First-principles data

optB86b-vdW run on Ta2Mn3Al in P4/mmm finished: atomic volume = 13.6 Å^3/atom
OFR2 run on Li2PtAl in F-43m finished: atomic volume = 13.6 Å^3/atom; vs observed: volume = 13.47 Å³/atom (diffraction)
HSE06 hybrid DFT run on RbAuF₆ in R3̄ finished: atomic volume = 17.0 Å^3/atom
PET-MAD-S 1.6+D3(BJ) (machine-learned potential) run on face-centered cubic Rn, face-centered cubic starting structure finished: atomic volume = 66.5 Å^3/atom